Computed values

compound & space group & functional & volume per atom [Å^3/atom] & experiment \\
\hline
SrZnAsF & P4/nmm & r2SCAN+rVV10 & 19 & - \\
ZnHfN2 & Pna21 & DFT-r2SCAN & 13 & - \\
tantalum iron silicide (Ta$_4$Fe$_4$Si$_7$) & No. 139 & DFT-r2SCAN & 13 & - \\
silver indium aluminum telluride (Ag$_2$InAlTe$_4$) & No. 82 & DFT-r2SCAN & 32 & - \\
Fe6SiB2 & P-62m & DFT-r2SCAN & 10 & - \\
C14 zirconium dialuminide & No. 194 & revTPSS & 17 & - \\
Be2SnGeP4 & I-4 & DFT-r2SCAN & 19 & - \\
barium vanadium oxide (BaV$_4$O$_9$) & No. 85 & r2SCAN+U & 15 & BaV4O9 (P2/c): volume 11.67 Å³/atom (150 K, diffraction) \\
dibarium silicide & No. 62 & DFT-r2SCAN & 39 & - \\
bismuth oxytelluride & No. 139 & r2SCAN+rVV10 & 20 & - \\
intermetallic TmMg$_3$Au$_2$ & No. 26 & DFT-r2SCAN & 21 & - \\
Mg$_5$SeS$_4$ & No. 139 & DFT-r2SCAN & 18 & - \\